Simulation summary

| Crystal | Symmetry | Case | experiment | Theory | Remark | Result |
|---|---|---|---|---|---|---|
| Sc2ZnGa5 | Pbam | - | - | r²SCAN | - | shear modulus of elasticity 64 GPa; elastic modulus (E) 155 GPa |
| Fe5Co | Cmmm, orthorhombic | (131) surface plane | - | r²SCAN | - | E_vac − EF 4.93 eV |
| CdGaPS | R3m, rhombohedral | - | - | HSE06 with spin-orbit coupling where it matters, at 300 K | - | HSE06 density-of-states hole mass mdh 0.65 m₀ |
| Cs2Mg3SnP4 | P-3m1, trigonal | - | - | r2SCAN+rVV10 | - | calculated Eg (direct) 0.91 eV |
| Mn3Ir | P63/mmc, hexagonal | (20-21) surface plane | - | r²SCAN | - | E_vac − EF 4.42 eV |
| Bi24PtSb7Se48 | Cm | - | - | r2SCAN+rVV10 | the magnetic order is undecided | magnetization M 0.01 μB per atom |
| PdCu5Ga2 | P-4m2, tetragonal | (111) surface plane | - | r²SCAN | - | specific surface energy 1.45 J/m^2 |
| Na2ZnGeS4 | I-4, tetragonal | - | - | DD-r2SCANH with spin-orbit coupling | - | calculated band-gap energy 4.53 eV |
| CsZnScS3 | Cmcm, orthorhombic | - | - | r2SCAN+rVV10 | - | theoretical density 3.82 g/cm^3; decomposition energy ΔEd (compound minus competing phases) -18 meV/atom; atomization energy per atom 4.35 eV/atom |
| EuGe2-type calcium disilicide | - | (11-22) surface plane | - | r2SCAN+rVV10 | - | E_vac − EF 3.50 eV |
| o-zirconium(IV) nitride | - | - | Zr3N4 (I-43d): volume = 10.94 Å³/atom (diffraction) | HSE | - | volume per atom 11.7 Å³ per atom |
| SrCo2O4 | Pmmn | - | - | r²SCAN | - | magnetization M 0.00 μB per atom |
| Ti3GeO8 | Immm, orthorhombic | - | - | HSE06 with spin-orbit coupling where it matters, over all directions | - | average electron effective mass 0.99 m₀ |
| Rb5GdMo4O16 | P2/m, monoclinic | - | - | r2SCAN+U | the magnetic order is undecided | maximum atomic magnetic moment μ_max 6.86 μ_B; magnetic polarization J 0.17 T; energy advantage of parallel spin alignment over the best alternative arrangement 0.0 meV per magnetic atom |
| TlNi3S3 | P63/m, hexagonal | (10-10) surface plane, spin-unpolarized | - | r²SCAN | - | specific surface energy 0.16 J/m^2 |
| SrMgSn | Pnma, orthorhombic | (101) surface plane | - | r²SCAN | - | specific surface energy 0.67 J/m^2 |